Calculated properties

| Crystal | Space group | System | Functional | Result | experiment |
|---|---|---|---|---|---|
| hexagonal Al3PtSc3Si2 | P-62m, #189 | - | r2SCAN meta-GGA | ΔE_f -0.93 eV per atom | - |
| LiZn2InTe4 | I-42m | - | HSE06+D3 | ΔE_f -0.61 eV per atom | - |
| (331) cubic Laves phase Co2Zr surface | - | - | r2SCAN meta-GGA | specific surface energy 2.33 J m-2 | - |
| triclinic Mo3Zn2Ag2O12 | P1, #1 | - | HSE06 hybrid DFT | calculated direct gap E_g^dir 3.90 eV; calculated band gap including spin-orbit coupling 3.83 eV; D_calc 4.92 g/cc; energy relative to competing phases 0 meV/atom | - |
| monoclinic TaLi3O4 | P2/c, #13 | - | r2SCAN meta-GGA | ΔE_f -2.71 eV per atom | - |
| rhombohedral SbSiTe3 | R-3, #148 | - | r²SCAN+D4 | volume per atom 32.8 Å³ per atom | - |
| monoclinic Cu2SiSe3 | Cc, #9 | - | r2SCAN meta-GGA | volume per atom 20.7 Å³ per atom | - |
| tetragonal NiZr2 | I4/mmm, #139 | - | r2SCAN meta-GGA | ΔE_f -0.23 eV per atom | NiZr2 (I4/mcm): formation enthalpy -112 kJ/mol, or -0.386 eV/atom (powder, calorimetry) |
| rhombohedral Mn2Ba3O8 | R-3m, #166 | - | r2SCAN meta-GGA | volume per atom 15.6 Å³ per atom | volume 15.53 Å³/atom (295 K, diffraction) |
| (001) monoclinic InNaCl3 surface | P2_1, #4 | - | r2SCAN meta-GGA | specific surface energy 0.14 J m-2 | - |
| Ba3VO6 | Cmc21 | - | an independent-particle absorption spectrum (r²SCAN, shifted to HSE06's gap) | photon energy at α = 1 × 10⁴ cm⁻¹ 1.23 eV; Δn(ω→0) in the IPA 0.841; independent-particle refractive index in the long-wavelength limit 2.18; high-frequency dielectric constant ε_∞ in the independent-particle approximation 4.76; theoretical maximum solar cell efficiency for a film 50 nm thick 14.9 %; calculated optical absorption edge minus bandgap 0.10 eV | - |
| rhombohedral AlFe3Y2 | R-3m, #166 | j: 1.3, double counting: fixed, bands: r2scan, kelvin: 600 | r²SCAN+DMFT at 600 K with J = 1.3 eV and a fixed double counting | change in resistivity ρ on lowering the assumed scattering rate from Γ to Γ/10 8 %; thermoelectric power factor S²σ of the paramagnetic phase at 600 K from DMFT 0.2 μW/(cm K²); electronic thermal conductivity κ_e in the paramagnetic state at 600 K from DMFT 10.8 W m-1 K-1 | - |
| (01-18) rhombohedral Mo4Sc3 surface | R-3m, #166 | - | r2SCAN meta-GGA | E_vac − E_F 3.42 eV | - |
| orthorhombic CdMg2Se3 | Cmc2_1, #36 | - | r²SCAN+rVV10 | ΔE_f -1.21 eV per atom | - |
| Ti2AlGe3 | Pmmn | - | r2SCAN meta-GGA | ΔE_f -0.44 eV per atom | - |
| rhombohedral ordered Cd0.8Zn0.2Te | R3m, #160 | - | r2SCAN meta-GGA | r2SCAN high-frequency relative permittivity 7.61 | - |
| Ag2GeTe2Se | Cc | - | r2SCAN meta-GGA | compression modulus 28 GPa | - |
| hexagonal Ni2SrSi | P6_3/mmc, #194 | - | r²SCAN+rVV10, from the optical spectrum | Drude plasma frequency 5.50 eV | - |
| tetragonal ScBa2O4 | I4/mmm, #139 | - | r2SCAN meta-GGA | D_calc 5.48 g/cc; energy relative to competing phases 57 meV/atom; cohesive energy 5.78 eV per atom; DOS at E_F 0.62 per eV per atom | - |
| hexagonal CaAs | P-62m, #189 | - | rev-vdW-DF2 | volume per atom 26.0 Å³ per atom | volume 26.39 Å³/atom (diffraction) |
| (20-1) monoclinic SnZnCu2Te2Se2 surface | C2, #5 | - | r²SCAN+rVV10 | specific surface energy 0.53 J m-2 | - |
| hexagonal Ba3IrC3N3 | P6_3/m, #176 | - | r2SCAN meta-GGA | volume per atom 21.5 Å³ per atom | - |
| monoclinic Cd2HgS3 | Cc, #9 | - | HSE06 hybrid DFT | calculated electronic band gap 1.52 eV | - |
| rock-salt CoO | - | gap: G0W0, wavelength: 193, period: 100, width: 30, height: 150 | Meep, on r²SCAN with the gap of VASP's G₀W₀@r²SCAN | 193 nm extinction ratio as a wire-grid polarizer 10.0 dB; transmission of the wire grid at 193 nm 26 % | - |